crystal	space group	case	theory	remark	result	measured
hexagonal zinc diphosphide	P63/mmc, hexagonal	-	DFT-HSE06	-	theoretical bandgap 0.0 eV	ZnP2 (P43212): band gap = 2.1 eV (single crystal, indirect gap)
monoclinic KAgZrTe3	P21/m, monoclinic	-	r2SCAN+rVV10	-	E_f -0.9 eV atom⁻¹	-
cubic V2WCr	F-43m, cubic	-	DFT-r2SCAN	-	shear modulus 54 GPa; Young's modulus E 151 GPa	-
perovskite gadolinium chromite	-	-	DFT-r2SCAN	-	density ρ 7.67 g/cm^3; formation energy with respect to competing phases -76 meV atom⁻¹; cohesion energy 6.36 eV atom⁻¹	density = 7.662 g/cm³ (perovskite, from unit-cell volume)
orthorhombic K2PbIn2O6	Cmcm, orthorhombic	-	DFT-r2SCAN	-	E_f -1.6 eV atom⁻¹	-
monoclinic Ba2AuTaO6	P21/m, monoclinic	-	HSE06 with spin-orbit coupling where it matters, at 300 K	-	HSE06 hole DOS mass 4.41 mₑ	-
tetragonal Fe8Ir(101) surface	I4/mmm, tetragonal	-	DFT-r2SCAN	-	electron work function 4.1 eV	-
cubic Sc6Mg2N	Fm-3m, cubic	-	DFT-PBEsol	-	density ρ 2.98 g/cm^3; formation energy with respect to competing phases 25 meV atom⁻¹; density of states at the Fermi energy 0.90 per eV per atom	-
cubic ZrFe4Al	F-43m, cubic	-	DFT-r2SCAN	-	mean imaginary relative permittivity ε″ due to interband transitions in the 800–2500 nm range 50.5; average C_abs/V of a small sphere in water (λ = 700–1350 nm) 4.5 μm² per μm³; average C_abs/V of a small sphere in water (λ = 400–700 nm) 13.9 μm² per μm³	-
LaRhO3	Pnma	no spin	DFT-r2SCAN	-	density ρ 7.68 g/cm^3; cohesion energy 5.97 eV atom⁻¹	LaRhO3 (perovskite, Pnma): density = 7.866 g/cm³ (from unit-cell volume)
monoclinic V2Se3	C2/m, monoclinic	-	Meep, on r2SCAN+rVV10 with the gap of HSE06	-	WGP extinction ratio at 193 nm 14.3 dB; 193 nm transmittance as a wire-grid polarizer 25 %	-
CuZn2InSe4	I-42m	-	AMSET without the carriers' screening of phonons (r2SCAN's bands fitted to HSE06's, with spin-orbit coupling)	-	polar optical phonon (POP) fraction of intrinsic electron scattering at 600 K 96 %; best-to-worst-axis S²σ ratio at 600 K from AMSET, at the electron concentration that maximizes the best-axis S²σ 1.1; (S²σ)_max along the best-performing axis (n-type, T = 600 K, AMSET) 5.9 μW/(cm K²); AMSET n-type conductivity at 600 K for n = 10¹⁹ cm⁻³ 271 S/cm; AMSET-calculated mobility at 600 K for an electron concentration of 10¹⁹ cm⁻³ 169 cm2/V·s	-
orthorhombic ScGaN2	Pna21, orthorhombic	-	DFT-HSE06	-	magnetic moment per atom 0.0 Bohr magnetons per atom	-
Nb2AlC MAX phase	P63/mmc, hexagonal	-	linear response in r2SCAN	-	e-ph coupling parameter λ from the r²SCAN meta-GGA 0.35	-
monoclinic LaSc3Te6	P21/m, monoclinic	-	r2SCAN+rVV10	-	mean atomic volume 30 Å3/atom	-
HgSb4Te7	P-3m1	-	HSE06+D3	-	mean atomic volume 30 Å3/atom	-
tetragonal Na2HgSnSe4	I-4, tetragonal	-	DFT-HSE06	-	theoretical bandgap 1.9 eV	-
tetragonal ErRh2B2C	I4/mmm, tetragonal	-	DFT-PBEsol	4f moments left out	magnetic moment per atom 0.0 Bohr magnetons per atom	-
olivine-type cadmium orthogermanate	-	-	r2SCAN+rVV10	-	m*_DOS,e 0.26 mₑ; hole density-of-states effective mass 4.10 mₑ; smallest splitting between the lowest and next conduction bands near the conduction band minimum 1.82 eV; smallest principal value of the conduction-band effective mass tensor 0.25 mₑ; electron effective mass in the heaviest direction 0.28 mₑ; abs(E_c↑ − E_c↓) 0.00 eV	Cd2GeO4 (amorphous): electron mass = 0.33 m_e
RbSn3As3	Pnma	-	r2SCAN+rVV10	-	density ρ 5.27 g/cm^3; formation energy with respect to competing phases -47 meV atom⁻¹; cohesion energy 3.22 eV atom⁻¹	-
chalcopyrite zinc tin phosphide	-	-	a thermal average over PBEsol's bands (fitted to HSE06's, with spin-orbit coupling)	-	hole transport effective mass m*_σ from HSE06 bands 0.506 mₑ	-
monoclinic Cs2Sb4O11	C2/m, monoclinic	-	DFT-HSE06	-	theoretical minimum direct band gap 3.91 eV; density ρ 5.60 g/cm^3; formation energy with respect to competing phases -48 meV atom⁻¹	-
Mg2ZnSeS2	Cmc21	-	strained cells' stresses (r2SCAN+rVV10)	-	AMSET input longitudinal modulus 93 GPa	-
tetragonal Mg3CdTe4	P-4m2, tetragonal	-	r2SCAN+rVV10, at 300 K with vibrations	-	phonon-corrected volume V at room temperature from the r2SCAN meta-GGA 33.87 Å3/atom	-
CdGaSbS	Pmn21	(130) surface	DFT-r2SCAN	-	γ_surf 0.4 J/m^2	-
Hf2ZrC2	R-3m	(0001) surface	DFT-r2SCAN	-	γ_surf 1.8 J/m^2	-
monoclinic GaAl3N4	Pm, monoclinic	-	r2SCAN with the gap of HSE06, with independent particles	-	imaginary refractive index k of the film at 193 nm 0.22; film RI at 193 nm 2.57	-
FeIrBr6	C2	temperature: 300	Boltzmann equation in r2SCAN+U+rVV10	-	average phonon linewidth-to-frequency ratio at room temperature from r2SCAN+U+vdW 1.2 %; wave-like tunneling fraction of the lattice thermal conductivity at room temperature from the Boltzmann transport equation with r2SCAN+U 1.93 %	-
tetragonal Hf3TaRu4(001) surface	P4/mmm, tetragonal	-	DFT-r2SCAN	-	γ_surf 2.7 J/m^2	-
SbSeI	Pnma	-	HSE06+D3	-	magnetic moment per atom 0.0 Bohr magnetons per atom	-
NiAu2GeO4	P2/m	temperature: 300	DFT-HSE06	-	τ_4ph⁻¹/τ_tot⁻¹ for heat-carrying phonons at room temperature (HSE06, Boltzmann equation) 13.4 %; mean free path above which phonons carry half of the heat at room temperature (Boltzmann transport, HSE06) 82.1 nm	-
monoclinic Ag2PbF8	C2/m, monoclinic	-	DFT-HSE06	-	theoretical minimum direct band gap 2.53 eV	-